First-principles data

formula; space group; case; theory; remark; top zone-centre optical mode [cm⁻¹]; expt.
Ca2HfO6Sn; #123; -; DFT-PBEsol; without LO-TO splitting; 832; -
CGe3Si2; #156; -; PET-OMat-S (machine-learned potential); without LO-TO splitting; 722; -
MoN2Zr; #166; -; MACE-MPA-0 (machine-learned potential); without LO-TO splitting; 430; -
Ge2SSe; -; sheet; DFT-PBEsol; without LO-TO splitting; 318; -
NbSi3C2Ge2; P3m1; -; PET-MAD-S 1.6 (machine-learned potential); without LO-TO splitting; 741; -
InTe; #187; -; PET-MAD-S 1.6+D3(BJ) (machine-learned potential); without LO-TO splitting; 208; -
AlIn4N5; #160; -; PET-OMAD-S (machine-learned potential); without LO-TO splitting; 737; -
wurtzite AlN; -; at a pressure of 9 GPa; r2SCAN+D4; without LO-TO splitting; 778; AlN (F-43m): highest zone-centre phonon = 646 cm⁻¹ (film, infrared spectroscopic ellipsometry)
CdO; #216; -1.5% isotropic strain within the (001) plane; DFT (LDA); without LO-TO splitting; 372; unstrained CdO (rocksalt, Fm-3m): highest zone-centre phonon = 262 cm⁻¹ (infrared measurements)
As2Ga3P; #44; lattice fixed to that of In3PAs2; DFT-PBE; without LO-TO splitting; 246; -
Al2CS; #160; -; DFT (LDA); without LO-TO splitting; 749; -
Bi8Se9; #166; -; SevenNet-l3i5+D3(BJ) (machine-learned potential); without LO-TO splitting; 172; -